the (010) In$_{2}$TiF$_{6}$ surface (C2/m) (11.3 Å thick layer) was studied in HSEsol, where its calculated minimum vertical band gap equals 2.279 eV.
Within mTASK, the (100) AgCl surface (P4$_{2}$/mnm) (10.6 Å thick layer) is found to have a calculated minimum vertical band gap of 2.680 eV. In experiments on bulk AgCl (Fm-3m), the smallest direct gap is 5.1 eV (roughly, at an unstated temperature, from the absorption edge).
Within HISS, the (110) antifluorite Rb$_{2}$O surface (4.7 Å thick layer) is found to have a calculated minimum vertical band gap of 1.961 eV.
A film, in (110) orientation, of Fr$_{2}$Se (about 15 Å thick, with cesium in place of the outermost francium) was studied in HSE12, where its calculated minimum vertical band gap equals 2.410 eV.
Within HSE06@PBE, the (001) surface of NaMgSb (P4/nmm) (7.6 Å film) is found to have a calculated minimum vertical band gap of 1.831 eV.
The (100) surface of RbSiH3 (P21/m) (13.8 Å film) was studied in r²SCAN, where its calculated minimum vertical band gap equals 2.788 eV.
A sheet of GaTe (R-3m) (3 layers) was studied in HSE06+D3, where its calculated minimum vertical band gap equals 1.667 eV. In experiments on GaTe (P63/mmc), the smallest direct gap is 1.45 eV (film, optical transmission).
Within GGA-PBEsol, the (001) surface of InGaTe3 (P21/c) (16.6 Å film) is found to have a calculated minimum vertical band gap of 0.676 eV.
the (010) Cs$_{2}$SrZn$_{2}$S$_{4}$ surface (C2/m) (8.1 Å thick layer) was studied in HSE, where its calculated minimum vertical band gap equals 2.564 eV.
InBr$_{3}$ (C2/m) was studied in evGW0@PBEsol, where its calculated minimum vertical band gap equals 4.713 eV.
Within WC, the (11$\bar{2}$0) RbSbTe$_{2}$ surface (R3m) (4.4 Å thick layer) is found to have a calculated minimum vertical band gap of 1.666 eV.
The (010) surface of AgInTiS3 (Cmcm) (15.1 Å film) was studied in HSE, where its calculated minimum vertical band gap equals 0.402 eV.
Within HISS, a film, in (110) orientation, of CsSnS$_{3}$ (slab thickness of about 7 Å) is found to have a calculated minimum vertical band gap of 3.573 eV.
An isolated sheet of ZrPt$_{2}$S$_{2}$Se$_{4}$ (Cm) (number of layers: 4) was studied in sX-LDA, where its calculated minimum vertical band gap equals 1.269 eV.
Within HSE, the (100) surface of KNOF2 (Pnma) (13.8 Å film) is found to have a calculated minimum vertical band gap of 4.862 eV.
Within HSE, the (11-20) surface of Na2Li2CaBi2 (R-3m) (12.3 Å film) is found to have a calculated minimum vertical band gap of 0.947 eV.
Within r2SCAN+D3(BJ), the (100) Hf$_{2}$N$_{2}$Se surface (Immm) (12.4 Å thick layer) is found to have a calculated minimum vertical band gap of 1.013 eV.
the (010) InGaBP$_{3}$ surface (Cm) (3.7 Å thick layer) was studied in r²SCAN, where its calculated minimum vertical band gap equals 2.119 eV.
Within HSEsol, the (110) surface of BaPdS2 (Cmcm) (11.3 Å film) is found to have a calculated minimum vertical band gap of 1.649 eV.
Within HSE, the (10$\bar{1}$0) MgPb$_{2}$Se$_{3}$ surface (P$\bar{3}$m1) (3.6 Å thick layer) is found to have a calculated minimum vertical band gap of 1.601 eV.
the (110) BaZnOS surface (Pca2$_{1}$) (10.2 Å thick layer) was studied in r2SCAN+D4+SOC, where its calculated minimum vertical band gap equals 2.474 eV.
The (110) facet of rubidium sodium rhodium fluoride (Rb2NaRhF6) (Fm-3m, cubic) (6.0 Å thick) was studied in HSE, where its calculated minimum vertical band gap equals 4.343 eV.
Within GGA-PBEsol, the (010) Ag$_{2}$TlAsS$_{4}$ surface (I222) (10.1 Å thick layer) is found to have a calculated minimum vertical band gap of 1.019 eV.
MgGa$_{2}$SiN$_{4}$ (I$\bar{4}$2m) was studied in r²SCAN, where its calculated minimum vertical band gap equals 3.539 eV.
Within HISS, an isolated sheet of 4H-AgI (P6$_{3}$mc) (number of layers: 4) is found to have a calculated minimum vertical band gap of 3.136 eV. In experiments on bulk AgI (wurtzite, P63mc), the band gap is 2.8 eV (300 K).
the (100) NaLiZnO$_{2}$ surface (C2/m) (15.8 Å thick layer) was studied in r2SCAN+D3(BJ), where its calculated minimum vertical band gap equals 2.323 eV.
Within HSE, the (110) ordered Mg$_{0.5}$Zn$_{0.5}$S surface (Pmn2$_{1}$) (10.1 Å thick layer) is found to have a calculated minimum vertical band gap of 3.872 eV.
Within BEEF-vdW, KAuC$_{2}$ (P4/mmm) is found to have a calculated minimum vertical band gap of 2.262 eV.
Within HISS, the (110) Rb$_{2}$PdF$_{3}$Br surface (Amm2) (3.6 Å thick layer) (remark: doubtful: the cells may differ in a second way, such as a distortion that only some of them made, so their differences needn't come from the stated change) is found to have a calculated minimum vertical band gap of 5.038 eV.
Within r²SCAN, the (010) CuSnSbSe$_{3}$ surface (P2$_{1}$/m) (8.0 Å thick layer) is found to have a calculated minimum vertical band gap of 0.827 eV.
Within HSE, YBiO$_{3}$ (R$\bar{3}$) is found to have a calculated minimum vertical band gap of 4.016 eV. In experiments on YBiO3 (defective fluorite-type cubic, Fm-3m), the smallest direct gap is 3.6 eV (film, spectroscopic ellipsometry and optical transmission).
Within SOGGA, the (110) surface of SrSbS2I (P21/m) (16.8 Å film) (remark: doubtful: the cells may differ in a second way, such as a distortion that only some of them made, so their differences needn't come from the stated change) is found to have a calculated minimum vertical band gap of 1.953 eV.